Computed values

Compound	Space group	System	Functional	Remark	Result	experiment
LuMgCo<sub>2</sub>B<sub>8</sub>	Amm2	-	r2SCAN	-	E<sub>form</sub> -0.4 eV per atom	-
AlGeTe	R-3m	-	r²SCAN+rVV10	-	E<sub>form</sub> -0.3 eV per atom	-
MgBeAl<sub>2</sub>Te<sub>5</sub>	Cm	-	r2SCAN	-	calculated band-gap energy 1.4 eV	-
perite (PbBiO<sub>2</sub>Cl)	-	-	HSE06	without LO-TO splitting	ω<sub>max</sub>(Γ) 552 cm^-1	-
Na<sub>8</sub>Ni<sub>3</sub>Ga<sub>4</sub>	P4/nmm	-	r²SCAN+rVV10, for the best-conducting or the mean polarisation	above a zero of ε1 at 4.20 eV that is too damped to count	lowest plasmon energy ħω_p (highest-conductivity or averaged polarization) 10.28 eV	-
LiBa(CO3)F	P-6	-	r²SCAN+rVV10	-	calculated direct gap E<sub>g</sub>^dir 5.44 eV	-
Hg<sub>4</sub>Sb<sub>4</sub>O<sub>5</sub>Br<sub>6</sub>	P2<sub>1</sub>/c	-	r2SCAN	-	E<sub>form</sub> -0.9 eV per atom	-
Cs<sub>2</sub>MnBr<sub>6</sub>	Fm-3m	-	r²SCAN+U+rVV10	-	smallest separation ΔE<sub>min</sub> to the next band for near-edge hole states 0.00 eV; effective hole mass m<sub>h</sub>* along the direction of smallest mass 1.65 mₑ; maximum eigenvalue of the hole effective-mass tensor 1.65 mₑ; VB1–VB2 splitting at the VBM 0.00 eV	-
calcium indate	Cm	-	r²SCAN, averaged at 300 K	-	direction-averaged hole mass 3.148 mₑ	-
cinnabar-type mercury selenide	-	-	r2SCAN	-	high-frequency dielectric constant 10.12	HgSe (zincblende, F-43m): electronic permittivity 15.9
LiPd<sub>2</sub>PtH<sub>2</sub>	Pmm2	-	r2SCAN	-	calculated band-gap energy 0.0 eV	-
Cs2AgCuI4	P-4m2	-	r²SCAN+rVV10	-	min. optical phonon freq. 25 cm^-1; maximum phonon frequency ω<sub>max</sub> at Γ (with NAC) 136 cm^-1; frequency of Cu vibrating in phase with its periodic images 99 cm^-1	-
ThZrF<sub>8</sub>	P-42m	-	HSE06	-	calculated direct gap E<sub>g</sub>^dir 7.88 eV	-
RhPS	R3	-	r2SCAN	-	atomic volume 15 Å³/atom	-
Cd<sub>2</sub>SnSe<sub>4</sub>	I-4	-	HSE06	-	calculated direct gap E<sub>g</sub>^dir 1.66 eV	-
Cs2NbO3F	Cm	-	r2SCAN	-	E<sub>form</sub> -2.7 eV per atom	-
Rb10CdBr12F48	P422	-	HSE06	-	calculated direct gap E<sub>g</sub>^dir 4.73 eV	-
CsRb(N<sub>3</sub>)<sub>2</sub>	P4/mbm	-	r2SCAN	-	density 3.11 g/cm^3; formation energy ΔE<sub>cp</sub> relative to the most competing phases 1 meV per atom; cohesive energy 3.96 eV per atom	-
thorium oxyselenide	P4/nmm	-	r2SCAN	-	atomic volume 19 Å³/atom	volume 18.88 Å³/atom (100 K, diffraction)
K<sub>3</sub>Sr<sub>2</sub>As<sub>3</sub>	I-42m	-	r²SCAN+rVV10	-	E<sub>form</sub> -0.8 eV per atom	-
Bi(CO<sub>3</sub>)(OH)	Pna2<sub>1</sub>	-	r2SCAN	-	E<sub>form</sub> -1.3 eV per atom	-
CaCdGe<sub>2</sub>O<sub>6</sub>	R3	-	HSE06	-	atomic volume 11 Å³/atom	-
LiYZnN2	P3m1	temperature: 300	Boltzmann equation in PET-MAD, on a structure that the potential relaxed and DFT didn't	-	mean lattice thermal conductivity κ<sub>L</sub> at 300 K (BTE, machine learning potential) 11.32 W/m-K; largest eigenvalue of the κ<sub>l</sub> tensor at 300 K (MLIP + BTE) 11.49 W/m-K; min. principal κ<sub>L</sub> (300 K, BTE, MLIP) 10.97 W/m-K; max-to-min anisotropy ratio of the phonon thermal conductivity at 300 K from BTE calculations with a machine-learned force field 1.05; MLIP-BTE average κ<sub>lat</sub> at 300 K with no isotope scattering 11.74 W/m-K; mean frequency-normalised phonon linewidth at 300 K from MLIP-based Boltzmann transport 1.9 %	-
Li<sub>6</sub>CaMg<sub>2</sub>Cu	R-3m	-	r2SCAN	-	atomic volume 21 Å³/atom	-